{"compound": "CaSnO3", "space_group": "R-3", "system": "-3% biaxial strain in the (0001) plane", "method": "rigid-ion Morse (force field)", "volume per atom [Å3/atom]": 13, "measured": "unstrained CaSnO3 (R-3): volume 13.29 Å³/atom (diffraction)"}